First-principles data

Formula & Symmetry & System & experiment & Functional & Result \\
\hline
InCl (indium(I) chloride) & Cmcm & -0.75% biaxial strain in the (001) plane & - & r2SCAN & computed direct gap Eg,dir 1.501 eV \\
CdSnO3 & R3c & - & CdSnO3 (Pnma): band gap = 3.0 eV (powder) & HSE06 & computed direct gap Eg,dir 2.469 eV; mh* (harmonic average over directions) 2.198 m_0 \\
MgCd2HgTe4 & P-42m & - & - & LDA & computed direct gap Eg,dir 0.615 eV \\
Cu2SnBr6 & R-3 & - & - & LDA & computed direct gap Eg,dir 0.321 eV \\
ordered Sc0.5In0.25Ga0.25N & Cmmm & +1.2% biaxial strain in the (100) plane & - & r2SCAN & computed direct gap Eg,dir 0.815 eV \\
γ-H4NBr & - & +0.75% uniaxial strain along [100] & - & HSE06+D3 & computed direct gap Eg,dir 5.647 eV; E_strain -0.018 meV/atom; σ_uniaxial (tensile > 0) 0.155 GPa \\
AlNbO4 (aluminium niobate) & I-4m2 & -1% biaxial strain in the (001) plane & - & HSE06 & computed direct gap Eg,dir 3.139 eV \\
Ti2PtNiGe2 & R3m & +2% uniaxial strain along [0001], other dimensions held & - & HSE06 & computed direct gap Eg,dir 1.647 eV \\
Ti3N4 (titanium(IV) nitride) & C2/m & - & - & HSE06 & computed direct gap Eg,dir 1.247 eV \\
LiNbO3-type ZnGeO3 & R3c & +1.8% shear strain between [1-100] and [11-20] & - & HSE06 & computed direct gap Eg,dir 3.659 eV \\
AgSrSCl & P4/nmm & - & - & PBE0 & computed direct gap Eg,dir 2.905 eV \\
TiSi3C4 & Amm2 & - & - & GFN1-xTB (tight binding) & computed direct gap Eg,dir 1.051 eV \\
Bi3K3Te2SSe3 & Cm & - & - & HISS & computed direct gap Eg,dir 1.999 eV \\
AlBAs2 & P-4m2 & -3% biaxial strain in the (100) plane & - & HSE06 & computed direct gap Eg,dir 0.739 eV \\
ordered Ga0.6Al0.4P0.6As0.4 & R3m & - & - & r2SCAN+rVV10 & computed direct gap Eg,dir 1.732 eV \\
columbite titania & - & -0.5% biaxial strain in the (001) plane & unstrained TiO2 (anatase, I41/amd): smallest direct gap = 3.98 eV (experiment quoted from earlier work) & PBEsol & computed direct gap Eg,dir 2.695 eV \\
Al3Ga2PAs4 & Imm2 & at 2 GPa & - & HSE12 & computed direct gap Eg,dir 2.311 eV \\
InGa2Al3As6 (indium gallium aluminum arsenide) & P3m1 & +4.5% biaxial strain in the (0001) plane, other dimensions held & - & r2SCAN+D3(BJ)-ATM & computed direct gap Eg,dir 0.623 eV \\
3R-silver indium oxide & - & +2% uniaxial strain along [11-20], other dimensions held & unstrained AgInO2 (3-layer polytype, R-3m): smallest direct gap = 3.0 eV (powder, diffuse reflectance) & HSE06 & computed direct gap Eg,dir 2.542 eV \\
CuNbO3 (copper niobium oxide) & R-3 & on the lattice of CuVO3 & unstrained CuNbO3 (C2/m): smallest direct gap = 2.09 eV (powder, diffuse reflectance) & WC & computed direct gap Eg,dir 1.203 eV \\
Pb3MgSeSTe2 & Pm & - & - & HSE06 & computed direct gap Eg,dir 1.614 eV \\
MgB2C2 & Pnnm & at 10 GPa & - & GLLB-SC & computed direct gap Eg,dir 2.751 eV \\
ordered Sn0.25Si0.75 & P-3m1 & - & - & HSE06 & computed direct gap Eg,dir 0.597 eV \\
ordered Si0.5Ge0.5 & Imm2 & at 1 GPa & - & HSE06 & computed direct gap Eg,dir 0.864 eV \\